{"compound": "Sc₂Te₃", "system": "two-dimensional crystal, +2% uniaxial strain along the shortest lattice vector, other dimensions fixed", "method": "PBE", "E_vac − E_CBM [eV]": 4.7}
{"compound": "LuNbO4", "space_group": "P2/c", "method": "PBE", "volume [Å³/atom]": 12}
{"compound": "AlNi₂Ru", "space_group": "No. 225", "method": "LDA", "magnetization M [μB/atom]": 0.2}
{"compound": "YIn2GaN4", "space_group": "Cm", "method": "r2SCAN", "hole effective mass (harmonic mean over directions) [m_e]": 1.152}
{"compound": "ZrMoGeSi3", "space_group": "Amm2", "system": "-2.25% uniaxial strain along [100], other dimensions held", "method": "LDA", "D(E) averaged from about 0.2 eV below to about 0.2 eV above E_F [states/eV per atom]": 0.393}
{"compound": "tetragonal TiPbO₃", "system": "-3.6% (001) biaxial strain, out-of-plane dimension fixed", "method": "HSE06", "theoretical lowest direct bandgap [eV]": 3.643}
{"compound": "NiS", "space_group": "No. 225", "method": "PBE+D2", "D(E) averaged from about 0.2 eV below to about 0.2 eV above E_F [states/eV per atom]": 0.676, "average Fermi velocity [10⁵ m/s]": 6.880}
{"compound": "RhAl3", "space_group": "Pm-3m", "method": "PBE", "D(E) averaged from about 0.2 eV below to about 0.2 eV above E_F [states/eV per atom]": 0.319, "average Fermi velocity [10⁵ m/s]": 6.139}
{"compound": "ordered Sn₀.₂₅Si₀.₂₅Ge₀.₅", "space_group": "No. 122", "system": "uniaxial [001] strain of -1%", "method": "PET-MAD-S 1.6 (machine-learned potential)", "volume [Å³/atom]": 25}
{"compound": "In2GaAlSe6", "space_group": "Cm", "method": "LDA", "hole effective mass (harmonic mean over directions) [m_e]": 0.650}
{"compound": "ScY2AlN4", "space_group": "P-42m", "method": "SevenNet-l3i5+D3(BJ) (machine-learned potential)", "volume [Å³/atom]": 15}
{"compound": "RuSbAs", "space_group": "Pmn21", "system": "+2% biaxial strain in the (010) plane", "method": "PBE", "E(ε) − E(0) [meV per atom]": 13.17, "half-trace of the in-plane stress tensor (compression negative) [GPa]": 5.257}
{"compound": "B2 GaRu", "method": "PBE", "volume [Å³/atom]": 14, "experiment": "volume = 13.64 Å³/atom (diffraction)"}
{"compound": "Hf₃C₂", "space_group": "No. 194", "system": "under an applied pressure of 1.5 GPa", "method": "rVV10", "D(E) averaged from about 0.2 eV below to about 0.2 eV above E_F [states/eV per atom]": 0.276}
{"compound": "ordered LiCl₀.₇₅Br₀.₂₅", "space_group": "No. 65", "method": "LDA", "hole effective mass (harmonic mean over directions) [m_e]": 0.867}
{"compound": "TiS2", "space_group": "P-3m1", "system": "-3% biaxial strain in the (0001) plane", "method": "PBEsol", "D(E) averaged from about 0.2 eV below to about 0.2 eV above E_F [states/eV per atom]": 0.239, "average Fermi velocity [10⁵ m/s]": 4.340}
{"compound": "RuSi₂", "space_group": "No. 225", "system": "in the CoSi₂ lattice", "method": "PBE", "remark": "without LO-TO splitting", "highest phonon wavenumber at q = 0 (without LO–TO splitting) [cm⁻¹]": 380}
{"compound": "Ca4CI4", "space_group": "I4/mmm", "method": "PBEsol", "volume [Å³/atom]": 28}
{"compound": "CaCu5-type Ni₅La", "system": "biaxial ε_∥ = -1%, (0001) plane", "method": "PBEsol", "volume [Å³/atom]": 13, "experiment": "unstrained Ni5La (P6/mmm): volume = 14.42 Å³/atom (diffraction)"}
{"compound": "NbHf₃Si₈", "space_group": "No. 21", "method": "PET-OMat-S (machine-learned potential)", "lowest zone-center optical phonon frequency (negative if imaginary) [cm⁻¹]": 115.2}
{"compound": "ZrMgK₂O₄", "space_group": "No. 216", "method": "HSE06@PBE", "theoretical lowest direct bandgap [eV]": 3.423}
{"compound": "Zr₅C₂P₃", "space_group": "No. 166", "method": "WC", "D(E) averaged from about 0.2 eV below to about 0.2 eV above E_F [states/eV per atom]": 0.269}
{"compound": "Hf₂Si₂SO₇", "space_group": "No. 8", "system": "shear strain of +5.4% between the [100] and [010] directions", "method": "HSE06@PBE", "theoretical lowest direct bandgap [eV]": 5.196}
{"compound": "Ge₂Si₃C₃Sn₂", "space_group": "No. 156", "method": "LDA", "D(E) averaged from about 0.2 eV below to about 0.2 eV above E_F [states/eV per atom]": 0.208}
{"compound": "Ta2ZrTiO8", "space_group": "Pmm2", "method": "RPBE+U", "magnetization M [μB/atom]": 0.1}
{"compound": "layered alpha-AlLiO₂", "system": "ε = +1% along [0001], all other strain components zero", "method": "PET-OMat-S (machine-learned potential)", "remark": "doubtful: a control may not isolate what it is meant to, or may not be quite as described", "lowest zone-center optical phonon frequency (negative if imaginary) [cm⁻¹]": 215.4}
{"compound": "Ga2AlAs3", "space_group": "Imm2", "system": "+1.6% uniaxial strain along [010]", "method": "GFN1-xTB (tight binding)", "volume [Å³/atom]": 23}
{"compound": "InNO₄", "space_group": "No. 154", "system": "uniaxial [112̄0] strain of -2%", "method": "SevenNet-0 (machine-learned potential)", "E(ε) − E(0) [meV per atom]": 0.394, "uniaxial stress (tension positive) [GPa]": -0.646}
{"compound": "ordered WSe₁.₅Te₀.₅", "system": "two-dimensional crystal, uniaxial strain of +2.25% in the sheet plane, transverse to the shortest primitive vector, no Poisson relaxation", "method": "WC", "theoretical lowest direct bandgap [eV]": 1.276}
{"compound": "Cd₃Hg₂S₂Se₃", "space_group": "No. 160", "method": "PBEsol", "density [g cm⁻³]": 6.362, "mean NN distance [angstrom]": 2.577, "a-axis lattice constant [angstrom]": 4.248, "length of lattice vector c [angstrom]": 52.09, "average Cd-site bond length (4 nearest neighbors) [angstrom]": 2.602}
{"compound": "cubic TaNaO₃", "system": "under an applied pressure of 4 GPa", "method": "LDA+SOC", "theoretical lowest direct bandgap [eV]": 2.752, "experiment": "TaNaO3 (perovskite, Pnma) at ambient pressure: band gap = 4.0 eV (powder, solid-state synthesis at 850 °C)"}
{"compound": "Ga₂InLuO₆", "space_group": "No. 146", "method": "PBEsol", "remark": "doubtful: it includes the strain energy of another functional's geometry", "formation energy [eV/atom]": -2.2}